Within evGW0, ZnAs2 (zinc arsenide) (space group P2_1/c) (at the r2SCAN geometry) is found to have a calculated minimum vertical gap between the valence and conduction bands of 1.07 eV. In experiments on it, the band gap is 0.92 eV.
Within RPBE, K2Mo3O10 (potassium molybdenum oxide) (space group C2/c) (remark: it relaxed far from the starting structure) is found to have a calculated VBM–CBM gap of 3.44 eV.
Ba2BiInSe5 (barium bismuth indium selenide) (space group Cmc2_1) (lattice parameters and atomic positions from r2SCAN+rVV10) was studied in QSGW with the vertex, where its calculated VBM–CBM gap equals 2.23 eV. When it is measured, the optical gap is 1.4 eV (powder, 298 K, diffuse reflectance).
Within HSEsol, HgCdSBr (space group Cmmm) is found to have a calculated VBM–CBM gap of 0.00 eV. As measured, HgCdSBr (orthorhombic) has a band gap of 2.41 eV.
Within LAK, Zn2Mo3O8 (zinc molybdenum oxide) (space group P6_3mc) is found to have a formation energy of -2.06 eV atom⁻¹.
rutile CrO2 (space group P4_2/mnm) was studied in PBE0, where its calculated VBM–CBM gap equals 0.00 eV.
Within diffusion Monte Carlo, LiNO3 (space group R-3c) (at the r2SCAN geometry) is found to have an atomization energy per atom of 3.82 eV atom⁻¹.
Within r2SCAN+D3, α-GeSe (remark: D3 may have made this false) is found to have a static relative permittivity of 18.1.
Within revPBE, chalcopyrite CdGeP2 (space group I-42d) is found to have a volume per atom of 23.6 Å³/atom. Experiment gives CdGeP2 (I-42d) a volume of 22.15 Å³/atom (diffraction).
rutile GeO2 (space group P4_2/mnm) was studied in r2SCAN+rVV10, where its volume per atom equals 9.2 Å³/atom. Experiment gives GeO2 (P42/mnm) a volume of 9.20 Å³/atom (diffraction).
ZrSi2 (space group Cmcm) was studied in revTPSS, where its volume per atom equals 16.4 Å³/atom. When ZrSi2 (Cmcm) is measured, the volume is 16.71 Å³/atom (diffraction).
Within AM05, KEuGeS4 (space group P2_1) (remark: the same as without the splitting, since it is a metal in AM05) is found to have a maximum Gamma-point phonon wavenumber with the LO-TO correction of 399 1/cm.
C15 HfV2 (space group Fd-3m) was studied in SCAN (remark: in its own antiferromagnetic order), where its net magnetization equals 0.00 Bohr magnetons per atom.
α-FeP4 was studied in rVV10, where its a-axis length equals 4.672 Å, its lattice constant b equals 13.847 Å, its unit-cell edge length c equals 7.099 Å and its beta equals 101.54 °.
Within RPBE, KTP-type RbTiO(PO4) is found to have a formation energy of -2.44 eV atom⁻¹.
Within r2SCAN, alpha-Sb5O7I is found to have an atomization energy per atom of 3.91 eV atom⁻¹.